Simulation summary

* rocksalt YAs [Fm-3m], uniaxial strain ε = -0.75% along [001]: DFT-PBE cell volume per atom 25 A^3/atom [lab value: unstrained YAs (Fm-3m): volume 24.21 Å³/atom (diffraction)]
* zirconium tin sulfide ZrSn4S10 [P-3m1]: PET-OMat-S+D3(BJ) (machine-learned potential) cell volume per atom 22 A^3/atom
* Fe5Co4Ni intermetallic [P4/mmm]: MACE-MPA-0 (machine-learned potential) cell volume per atom 12 A^3/atom
* zinc antimonide Zn3Sb2 [Pn-3m], P = 4 GPa: PET-OMat-S (machine-learned potential) cell volume per atom 24 A^3/atom
* Er2Ni3B6 [Cmmm]: DFT-PBE cell volume per atom 10 A^3/atom [lab value: volume 10.46 Å³/atom (diffraction)]
* rutile VO2 [P42/mnm]: PET-OMat-S (machine-learned potential) (remark: doubtful: it relaxed to a cell whose proportions differ from the given one's by over 8%) cell volume per atom 10 A^3/atom [lab value: volume 9.77 Å³/atom (diffraction)]
* osmium ruthenium boride OsRuB4 [Pmm2], biaxially strained by +1% in the (001) plane: MACE-MPA-0 (machine-learned potential) cell volume per atom 9 A^3/atom
* indium sodium oxide InNa3O2 [Pmmm]: r2SCAN+D4 cell volume per atom 17 A^3/atom
* 1T-SnSe2 [P-3m1], +1% uniaxial strain along [1-100]: MACE-MPA-0+D3(BJ) (machine-learned potential) cell volume per atom 26 A^3/atom [lab value: unstrained SnSe2 (P-3m1): volume 25.74 Å³/atom (diffraction)]
* Li6CS [P-6m2], +1.5% biaxial strain in the (0001) plane: DFT-PBE cell volume per atom 13 A^3/atom
* CuPt-ordered Ga0.5Al0.5As [R3m], uniaxial strain ε = -0.75% along [0001]: PET-OMat-S+D3(BJ) (machine-learned potential) cell volume per atom 23 A^3/atom
* zirconium tungsten oxide ZrWO5 [I4mm]: r2SCAN+rVV10 cell volume per atom 20 A^3/atom
* calcium indium silicide CaIn2Si2 [P4mm], uniaxial strain ε = +1% along [001]: PET-OMat-S (machine-learned potential) cell volume per atom 29 A^3/atom
* Fe6CoPt intermetallic [P4/mmm]: SevenNet-l3i5 (machine-learned potential) cell volume per atom 12 A^3/atom
* stannite-type Cu2MnSnSe4: DFT-PBEsol cell volume per atom 23 A^3/atom
* cesium lanthanum titanium oxide CsLaTi2O6 [P4/mmm]: DFT-PBE cell volume per atom 13 A^3/atom